DFT results

LaAlPAs (space group P-4m2) | r2SCAN | cell volume per atom 29 Å³ per atom
Sc4Nb4Sn3Ge (space group I4mm) | vdW-DF3-opt1 | cell volume per atom 20 Å³ per atom
In2AlAsSb2 (space group P3m1) | HSE06 | cell volume per atom 31 Å³ per atom
In2CdF4 (space group I4/mmm) | vdW-DF-cx | cell volume per atom 17 Å³ per atom
LiAgSO4 (space group I-4) | r2SCAN+D3(BJ) | cell volume per atom 14 Å³ per atom
Li2AgPS4 (space group I-42m) | r2SCAN+D4 | cell volume per atom 20 Å³ per atom
Ga2H2IBr3 (space group P3m1) | optB88-vdW | cell volume per atom 21 Å³ per atom
SrNa2SiSSe3 (space group Cm) | HSE06 | cell volume per atom 25 Å³ per atom
Cd3HgSe4 (space group Pm-3m) | mBEEF | cell volume per atom 23 Å³ per atom
CsAgTe (space group P63/mmc) | SevenNet-l3i5 (machine-learned potential) | cell volume per atom 39 Å³ per atom
GaAlN2 (space group R-3m), external pressure of 4 GPa | r2SCAN-L | cell volume per atom 9 Å³ per atom
CsMg4PAs2 (space group P4/mmm) | r2SCAN | cell volume per atom 26 Å³ per atom
aluminum phosphide (AlP) (space group P42/mnm) | GFN1-xTB (tight binding) | cell volume per atom 23 Å³ per atom
CsAgI2 (space group P4/nmm) | PET-MAD-S 1.6 (machine-learned potential) | cell volume per atom 43 Å³ per atom
NaScTe2 (space group P63/mmc) | MACE-MPA-0 (machine-learned potential) | cell volume per atom 30 Å³ per atom
ScAgSSe (space group R3m) | r2SCAN | cell volume per atom 22 Å³ per atom
Sn3SiO8 (space group Cmmm) | r2SCAN | cell volume per atom 11 Å³ per atom
Ti2AgAl3 (space group Cmmm), biaxially strained by -1.5% in the (010) plane | PBEsol | cell volume per atom 15 Å³ per atom
Hf2TiZrN4 (space group P2/m) | HSE03 | cell volume per atom 11 Å³ per atom
Zn6MgS6Se (space group R3m) | PET-OMat-S (machine-learned potential) | cell volume per atom 21 Å³ per atom
Te4As3PI4 (space group P3m1) | r2SCAN+D3(BJ) | cell volume per atom 31 Å³ per atom
Li2SiS3 (space group Imm2) | LDA | cell volume per atom 18 Å³ per atom
In2Al4P3As3 (space group P3m1), biaxially strained by -2% in the (0001) plane | HSE06 | cell volume per atom 23 Å³ per atom
HgTa2O6 (space group Imm2) | HSE06 | cell volume per atom 13 Å³ per atom
Cu4Si (space group I4/m), uniaxial [001] strain of +2.25% | r2SCAN+rVV10 | cell volume per atom 12 Å³ per atom
MgPbSSe (space group C2/m) | GAM | cell volume per atom 25 Å³ per atom
BaZn2Sb (space group P4mm) | PET-OMat-S (machine-learned potential) | cell volume per atom 30 Å³ per atom
YZrZn6 (space group P-6m2) | r2SCAN+D3(BJ)-ATM | cell volume per atom 17 Å³ per atom
ZrNbAl (space group P63/mmc) | WC | cell volume per atom 18 Å³ per atom
aluminum chloride (AlCl3) (space group R-3), external pressure of 1.5 GPa | LDA | cell volume per atom 20 Å³ per atom; vs experiment: AlCl3 (C2/m) at ambient pressure: volume 22.09 Å³/atom (diffraction)
ScSnTe (space group P4/nmm) | LDA | cell volume per atom 23 Å³ per atom
Nb2Ru5Ir (space group Amm2) | r2SCAN+D3(BJ)-ATM | cell volume per atom 14 Å³ per atom